| crystal | space group | measured | method | result |
|---|---|---|---|---|
| AgAsSe2 | R-3m | AgAsSe2 (phase not stated): formation enthalpy -0.141 eV/atom (298 K, EMF) | HSE06 | formation energy per atom -0.1 eV/atom |
| strontium zinc silicide (Sr2ZnSi3) | Imm2, no. 44 | - | r2SCAN | theoretical density 3.88 g cm⁻³; decomposition energy ΔEd (compound minus competing phases) 12 meV per atom; atomization energy per atom 3.67 eV/atom; density of states at the Fermi level 0.29 per eV per atom |
| BeSbBr4 | P-42c, no. 112 | - | r2SCAN+rVV10, for the best-conducting or the mean polarisation | lowest plasmon energy for the most conductive or the average polarisation 2.13 eV |
| NiAs-type platinum monobismuthide | - | electron–phonon coupling constant 0.5264 (single crystal, by McMillan's formula, McMillan relation from measured Tc and calorimetric Debye temperature) | linear response in PBEsol | λ 0.49 |
| Mg5SrSbAs3 | P3m1, no. 156 | - | HSE06 | calculated Eg (direct) 1.44 eV |
| strontium chromium nitride (Sr3CrN3) | P63/m, no. 176 | - | r2SCAN, for the best-conducting or the mean polarisation | photon energy at which the imaginary part of the interband dielectric function reaches 1 (highest-conductivity polarization or polarization average) 0.43 eV |
| chalcostibite-type copper antimony diselenide | - | - | HSE06 | calculated Eg (direct) 1.07 eV |
| TiAl2Si | I4/mmm | - | r2SCAN | formation energy per atom -0.4 eV/atom |
| intermetallic LiScMg2Sn2 | P-4m2, no. 115 | - | r2SCAN+rVV10 | static εr 17 |
| cesium gold fluoride (CsAuF2) | P4/mmm, no. 123 | - | r2SCAN, of the electrons alone, at long wavelengths | refr. index 1.664; birefringence 0.051 |
| rubidium lead bromide | P4/mbm, no. 127 | - | HSE06 | calculated bandgap 2.5 eV |
| AlV4GeC2 | P-6m2, no. 187 | - | linear response in PBEsol | λ 0.21 |